Computed values

crystal  symmetry  system  method  remark  result  measured
PtPdCu2  -  (110) film, about 8 Å thick, with Mg for the outermost Cu  HSEsol  -  calculated electronic band gap 0.00 eV  -
cubic BaFeO3  Pm-3m  Cs substituting for Ba, 1 in 8  r2SCAN meta-GGA  -  substitutional energy 6.00 eV  -
NbFeIrAl  F-43m  (110) surface, 4.3 Å film  DFT (PBEsol)  -  calculated electronic band gap 0.00 eV  -
intermetallic W2Mo  -  (101) thin film, t_film ≈ 12 Å, surface ∥ parent {310}_cubic, outermost W → V  DFT (PBEsol)  -  mean density of states in a window of roughly ±0.2 eV centred on E_F 0.737 states/eV per atom  -
Sr2MnO3Cl(1 0 0) surface  P4/nmm  9.6 Å thick layer  DFT-LDA  -  calculated electronic band gap 0.00 eV  -
EuCdPb  P63mc  (11-20) surface, 5.0 Å film  HSEsol  doubtful: it includes the strain energy of another functional's geometry  surface energy γ 0.83 J m-2  -
strontium magnesium platinum germanide SrMg2PtGe  I4mm  substitutional indium impurity at the magnesium site, 1 of 10 replaced  r2SCAN meta-GGA  -  cell parameter a 4.452 Å; length of lattice vector c 11.37 Å; mean dopant–neighbour distance over the 8 closest atoms 2.961 Å; change in average atomic volume 0.289 %  -
AgTlI2  I4/mcm  neutral I interstitial, 32-atom cell, from the pure elements  PET-OMat-S (machine-learned potential)  -  formation energy E_f 1.13 eV  -
L12 TaCo3  Pm-3m  Re substituting for Ta, 1 in 8  SevenNet-l3i5 (machine-learned potential)  -  substitutional energy 1.36 eV  -
scandium platinum selenide Sc6PtSe2  P-62m  -  r2SCAN meta-GGA  -  cell parameter a 7.514 Å; length of lattice vector c 3.718 Å  -
lanthanum iron iridium phosphide La2FeIr3P4  P-4m2  -  DFT (PBEsol)  -  cell parameter a 4.139 Å; length of lattice vector c 9.498 Å  -
Cs2CdGeTe4  I-42m  -  HISS+SOC  -  calculated minimum direct band gap 2.141 eV; hole conductivity effective mass (directional harmonic mean) 0.487 m0  -
intermetallic Ti3Sn(0 1 0) surface  Cmcm  5.2 Å thick layer  rev-vdW-DF2  doubtful: it includes the strain energy of another functional's geometry  surface energy γ 1.67 J m-2  -
germanium(II) iodide (GeI2)  P63mc  substitutional gallium impurity at the germanium site, 1 of 8 replaced  MGGAC  -  calculated maximum gap around the Fermi energy 1.391 eV; calculated E_gap (HOMO-LUMO) 0.138 eV  undoped GeI2 (P-3m1): band gap 2.59 eV (optical measurement)
strontium copper phosphide SrCuP  P-6m2  -  HSE12s  -  mean density of states in a window of roughly ±0.4 eV centred on E_F 0.108 states/eV per atom  -
PtCu2Al2  P3m1  -  HSE06 hybrid DFT  doubtful: it includes the strain energy of another functional's geometry  E_f -0.52 eV per atom  -